Al2CuAg3 in P3m1, #156 by WC → density of states within about 0.2 eV of the Fermi energy 0.271 states/eV per atom
Ga2TeSe in R-3m by DFT-r2SCAN → atomic volume 22.8 Å³ per atom
Zn3CdMgSe5 in R3m, #160 by DFT-PBEsol → θD from the mean sound velocity 238.2 K
Cs2HfBr6 in P-3m1 by r²SCANh → calculated band gap Eg 4.36 eV
AlSiTe3 in C2/m, #12, +0.5% biaxial strain parallel to (001) by DFT-HSE06 → calculated band gap Eg 1.73 eV
GaInZnSe3Te in P1, #1 by DFT-PBEsol → enthalpy of formation -0.51 eV atom⁻¹
Au2PtHf in P4/mmm, #123 by DFT (LDA) → density of states within about 0.2 eV of the Fermi energy 0.971 states/eV per atom, average vF 2.987 10⁵ m/s
W3Nb in P4_2/mmc, #131 by DFT-PBEsol → lowest optical phonon frequency at Γ (imaginary shown as negative) 102.2 cm-1, basal-plane ρe-ph at 300 K 28.13 uOhm cm, phonon-induced electrical resistivity in the c direction at 300 K 27.59 uOhm cm, λe-ph 0.485, mean free path of electrons at 300 K 5.112 nm
BiSnCa2 in P4/mmm, #123 by DFT-PBEsol → atomic volume 28.4 Å³ per atom
Mg2Si2PSbAs2 in C2, #5 by DFT-r2SCAN → minimum first-shell coordination distance d_min of P 2.264 Å, longest P–neighbour distance in the first coordination sphere 2.540 Å
B2 MnNi in Pm-3m, #221, uniaxial [111] strain of +4.5% by r²SCAN+rVV10 → atomic volume 12.7 Å³ per atom [observed: unstrained MnNi (Pm-3m): volume = 13.23 Å³/atom (diffraction)]
Rb3BAs2 in C2/c, #15, under 1.5 GPa pressure by DFT-r2SCAN (remark: without LO-TO splitting) → top zone-centre optical mode 1016 cm-1